We ran OFR2 on ZrHfSi₂As₂ [P4mm] and found that its density of states within about 0.2 eV of the Fermi level is 0.331 states/eV per atom.
We ran PET-MAD-S 1.6 (machine-learned potential) on CdZnCa₄ [P4/nmm] and found that its energy of formation is -0.20 eV/atom.
We ran HSE06 hybrid DFT on Mg2SnS4 [I-42m] (+3.6% biaxial strain in the (100) plane, other dimensions held) and found that its calculated smallest direct gap is 3.564 eV, its energy relative to the unstrained cell is 13.30 meV/atom and its mean in-plane stress, positive in tension is 2.271 GPa. Experimentally, unstrained Mg2SnS4 (orthorhombic, Pnma) has a band gap of 2.05 eV (approximate).
When Ni₂V₃Ge₃ [Cmcm] is calculated with DFT (PBE), the volume is 13.7 Å³/atom.
When TiV2Cr [Immm] is calculated with r2SCAN meta-GGA, the density of states within about 0.2 eV of the Fermi level is 1.238 states/eV per atom, the mean Fermi velocity is 2.986 10⁵ m/s, the shear modulus (Hill average) is 57.12 GPa, the Young's modulus (Hill average) is 154.9 GPa, the Poisson's ratio (Hill average) is 0.356 and the longitudinal speed of sound in a polycrystal is 6.442 km/s.
We ran DFT-LDA on Al₄CoIr₅ [P4/mmm] (remark: doubtful: it includes the strain energy of another functional's geometry) and found that its energy of formation is -0.67 eV/atom.
When Cu₂AgFe [I4̄m2] is calculated with DFT (PBEsol), the orbital moment of the most magnetic element is 0.075 μB, the shear modulus (Hill average) is 47.39 GPa, the Young's modulus (Hill average) is 128.8 GPa, the elastic constant C11 is 181.9 GPa, the elastic constant C12 is 138.1 GPa and the elastic constant C13 is 137.9 GPa.
When MnNiGe4 [P4/mmm] is calculated with r2SCAN meta-GGA, the net moment is 0.56 μB/atom.
We ran mTASK on Nb2Ir3Co3 [P-6m2] (on the lattice of Mo2Ir3Co3) and found that its net moment is 0.46 μB/atom.
We ran MS2 on Mo₂NbTa₃ [I4/mmm] and found that its density of states within about 0.4 eV of the Fermi level is 1.010 states/eV per atom.
When NiGe₂F₆ [C2/m] is calculated with rev-vdW-DF2, the mean distance from the Ni site to its 4 nearest neighbours is 2.012 Å.
When AlB2-type ZrB2 [P6/mmm] (-3% uniaxial strain along [1-100]) is calculated with HSEsol, the volume is 9.8 Å³/atom. Experimentally, unstrained ZrB2 (P6/mmm) has a volume of 10.18 Å³/atom (diffraction).
When CuBiO₂ [R3̄m] is calculated with MACE-MPA-0 (machine-learned potential), the lowest optical phonon at the zone centre (negative if imaginary) is 71.39 cm⁻¹.
When CoCu [P-3m1] is calculated with EAM (force field), the bulk modulus is 145 GPa.
We ran MVS on NpFe2Si2 [I4/mmm] (remark: doubtful) and found that its net moment is 0.19 μB/atom.
We ran MS-PBEl on niobium monosulfide [I4₁md] and found that its energy of formation is -0.86 eV/atom.
When Co₂IrRu₃Mo₂ [Pmm2] is calculated with DFT (PBEsol), the energy of formation is -0.07 eV/atom.
We ran vdW-DF2 on W₄Ta₂Ti [C2/m] and found that its density of states within about 0.2 eV of the Fermi level is 0.773 states/eV per atom.
When Pd₅VSi [P4/mmm] is calculated with DFT (PBEsol), the volume is 14.5 Å³/atom.
We ran PET-OMat-S (machine-learned potential) on Co4PtPdNi2 [Cmmm] (at 10 GPa) and found that its volume is 11.3 Å³/atom.
We ran DFT (PBEsol) on Au₆TiZr₂Hf₃ [Cmm2] and found that its energy of formation is -0.55 eV/atom.
When Ni₃CoTi₄Ge₄ [I4̄2m] is calculated with r2SCAN meta-GGA, the volume is 13.9 Å³/atom.
When Ta₂YLaO₈ [C2] ((001) biaxial strain, ε = +1%) is calculated with DFT (PBEsol), the hole mass (harmonic mean over directions) is 2.004 m_e, the energy relative to the unstrained cell is 1.546 meV/atom and the mean in-plane stress, positive in tension is 2.137 GPa.
We ran HSE06+D3(BJ) on CN₆O [Pnma] ((001) biaxial strain, ε = +1.5%) and found that its calculated smallest direct gap is 4.910 eV.
When Ni₅Pd₂Fe₂ [C2/m] is calculated with EAM (force field), the volume is 12.1 Å³/atom.
We ran CHGNet 0.3.0 (machine-learned potential) on ZrB12 [Fm-3m] (+2.4% biaxial strain in the (111) plane) (remark: without LO-TO splitting) and found that its top optical phonon is 939 cm-1. In experiments on unstrained ZrB12 (Fm-3m), the highest zone-centre phonon is 1090 cm⁻¹ (single crystal, polarised Raman scattering).
We ran BLYP on GaInZr₄ [C2/m] (remark: doubtful: it includes the strain energy of another functional's geometry) and found that its energy of formation is -0.21 eV/atom.
We ran r2SCAN meta-GGA on MnSc₄CuSe₈ [R3m] and found that its volume is 23.9 Å³/atom.
When Nb6Cr [C2/m] (+3% biaxial strain in the (010) plane, other dimensions held) is calculated with r2SCAN meta-GGA, the density of states within about 0.2 eV of the Fermi level is 1.288 states/eV per atom, the energy relative to the unstrained cell is 33.57 meV/atom and the mean in-plane stress, positive in tension is 10.28 GPa.
We ran r2SCAN meta-GGA on LuCuO3 [Pm-3m] (on the lattice of LaCuO3) and found that its bulk modulus is 136 GPa.
We ran HSE06 hybrid DFT on HgCdTl₄Si₂S₈ [P4̄2m] and found that its mean electron mass is 0.39 m_e.
When SiW₂AlC₂ [P6₃/mmc] is calculated with SevenNet-l3i5 (machine-learned potential), the bulk modulus is 279 GPa.